1. K3TaS4 in Pnma: HSE06 calculated electronic band gap 3.73 eV
2. K2Cd2O3 in P21/c: r²SCAN calculated electronic band gap 1.07 eV
3. Au2Li2Na in P4/mbm, No. 127: LDA calculated electronic band gap 0.00 eV
4. CaSnS2 in P21/c: r²SCAN+rVV10 calculated electronic band gap 0.95 eV
5. Eu2SeF2 in I4/mmm, No. 139: r²SCAN calculated electronic band gap 0.53 eV
6. Ta4SiSb2 in I4/mcm, No. 140: r²SCAN calculated electronic band gap 0.00 eV
7. PbGeS2 in Pmc2_1, No. 26: rev-vdW-DF2 calculated electronic band gap 0.98 eV
8. Tl3GaS3 in C2/c: HSE06 calculated electronic band gap 1.87 eV
9. CdHF13As2 in P2_1/c, No. 14: PBE0 calculated electronic band gap 7.64 eV
10. AlO(OH) in Cmc21: GW (G₀W₀@r²SCAN) calculated electronic band gap 8.92 eV
11. K3Cu3Se2S in Cmcm: HSE06 calculated electronic band gap 1.53 eV
12. Ba2CrO5 in C2/m: r²SCAN calculated electronic band gap 1.33 eV
13. scheelite-type ZrGeO4: r²SCAN calculated electronic band gap 4.60 eV
14. AlInCs2O4 in I-4, No. 82: an optimally tuned hybrid with spin-orbit coupling calculated electronic band gap 5.66 eV
15. Cu2Ag2O3 in I4_1/amd, No. 141: r²SCAN calculated electronic band gap 0.78 eV; vs expt.: Cu2Ag2O3 (I41/amd): optical gap = 2.2 eV (direct, RF sputtered film)
16. Ga2SeS in P-3m1, No. 164: HSE06 calculated electronic band gap 2.16 eV
17. BeCaO2 in P3_121, No. 152: HSE06 calculated electronic band gap 6.93 eV
18. Sr2H3Br in P-3m1, No. 164: HSE06 calculated electronic band gap 3.03 eV
19. ZnN2H4 in I-42d, No. 122: HSE06 calculated electronic band gap 3.85 eV
20. Lu2SiI2 in R-3m, No. 166: r²SCAN+rVV10 calculated electronic band gap 0.22 eV
21. ZrNiSiAs in P4/nmm: r²SCAN calculated electronic band gap 0.00 eV
22. Ga2HgS4 in I-4, No. 82: HSE06+D3 calculated electronic band gap 2.78 eV; vs expt.: band gap = 2.84 eV (single crystal, photoelectric measurements)
23. AlRuY in Cmcm, No. 63: r²SCAN calculated electronic band gap 0.00 eV
24. CdLiCsS2 in I-4m2, No. 119: GW (G₀W₀@r²SCAN) calculated electronic band gap 3.89 eV
25. CuPbI3 in R3m, No. 160: r²SCAN+rVV10 calculated electronic band gap 1.35 eV
26. phenacite (Be2SiO4): PBEsol calculated electronic band gap 5.83 eV; vs expt.: band gap = 8.5 eV (single crystal, 300 K, estimate from VUV reflection and luminescence excitation spectra)
27. grossite (Al4CaO7): PBEsol calculated electronic band gap 4.09 eV
28. Tl2Si2O5 in P321, No. 150: HSE06 calculated electronic band gap 3.91 eV
29. BiB3O6 in R-3: G0W0 with spin-orbit coupling calculated electronic band gap 6.25 eV; vs expt.: BiB3O6 (C2): band gap = 4.55 eV (single crystal)
30. IrRuLa2 in I4/mmm, No. 139: r²SCAN+rVV10 calculated electronic band gap 0.00 eV
31. Sn2SiO4 in Ima2: r²SCAN+rVV10 calculated electronic band gap 2.43 eV
32. AlScN2 in P6_3mc, No. 186: HSE06 calculated electronic band gap 4.15 eV